Simulation summary

Ta3Mo2C5 in Immm was studied in DFT-PBE, where its lattice constant a equals 3.123 Å, its b equals 4.437 Å, its lattice constant c equals 15.74 Å, its mass density equals 12.11 g cm⁻³, its mean distance to the closest neighbouring atom equals 2.211 Å and its average distance from Mo to its 6 nearest neighbors equals 2.222 Å.
The (0 0 1) face of FeB-type zirconium monosilicide (7.9 Å film) was studied in DFT (LDA), where its density of states N(E) averaged over approximately E_F ± 0.2 eV equals 0.868 states/eV per atom.
A phosphorus substitutional on oxygen (P_O) (next to 1 W) in WO3 (tungsten(VI) oxide) in P4/nmm (under -0.8% of biaxial strain in the (001) plane, 1 in 24) was studied in DFT-r2SCAN (remark: doubtful: the moment doesn't fit the electron count, so bands are partly filled on this k-mesh), where its net spin magnetization integrated over the cell equals 1.222 μB and its largest single-site spin moment (m_max) equals 0.425 μB.
The (1 0 0) face of Ga2BAsSb2 in Imm2 (7.9 Å film) was studied in SevenNet-0 (machine-learned potential), where its surface formation energy equals 0.30 J/m².
α-Sn in Fd-3m was studied in DFT-PBE, where its volume equals 36.8 A^3/atom. As measured, it has a volume of 34.19 Å³/atom (diffraction).
The (0 0 1) face of C49 titanium disilicide in Cmcm (8.9 Å film) was studied in revPBE, where its calculated bandgap equals 0.00 eV. As measured, bulk TiSi2 (C49, Cmcm) has a band gap of 0 eV (metallic, no gap).
Within DFT-PBEsol, the (11-20) surface of Y2ScInN4 in R3m (6.7 Å film) is found to have a mean distance to the closest neighbouring atom of 2.157 Å, a distance between the top and bottom atomic planes of the slab of 5.069 Å and a shortest interatomic contact of 2.053 Å.
Within PBEsol+U, ordered Mg0.5Cd0.5Cr2Se4 in F-43m is found to have a m_h* (harmonic average over directions) of 0.469 mₑ, a largest single-site spin moment (m_max) of 3.401 μB and a CdCr2Se4–MgCr2Se4 mixing energy (Fd-3m endmembers as reference) of -0.094 meV/atom.
Within MACE-MPA-0 (machine-learned potential), ordered W0.75Mo0.25Te2 in Pm (remark: doubtful: it includes the strain energy of another functional's geometry) is found to have a formation energy of -0.15 eV/atom.
Within DFT-r2SCAN, a (10-10) thin film of Ag3In (about 8 Å thick, with Au for the outermost In) is found to have a work function φ of 4.52 eV.
A neutral zirconium-site vacancy (V_Zr) (site 2 of 2) in ordered Sc0.5In0.5ZrN2 in R3m (32-atom cell) was studied in r²SCAN+rVV10, where its density of states N(E) averaged over approximately E_F ± 0.4 eV equals 0.122 states/eV per atom.
A neutral nitrogen-site vacancy (V_N) (site 2 of 4) in Ge3N4 (germanium nitride) in P31c (28-atom cell, Ge-rich) was studied in SevenNet-l3i5+D3(BJ) (machine-learned potential), where its ΔE_f equals 1.64 eV.
Within DFT-r2SCAN, a 2D sheet of NiO8ICl in R3 (1 layer) is found to have a net spin moment of 0.18 Bohr magnetons per atom.
The (0 1 0) face of ordered Hf0.5Zr0.5Si in Pmc21 (5.3 Å film) was studied in DFT-PBEsol (remark: doubtful: it includes the strain energy of another functional's geometry), where its surface formation energy equals 2.52 J/m².
The (11-20) face of ordered Sn0.25Si0.75 in R3m (8.1 Å film, hydrogen-capped) was studied in DFT-PBEsol, where its CBM depth below vacuum equals 3.57 eV.
Within RPBE, neutral antisite tantalum on the silicon sublattice (Ta_Si) (site 2 of 2) in YSi2TaO8 in I-4m2 (36-atom cell, from the pure elements) (remark: doubtful: it includes the strain energy of another functional's geometry) is found to have a ΔE_f of 3.26 eV.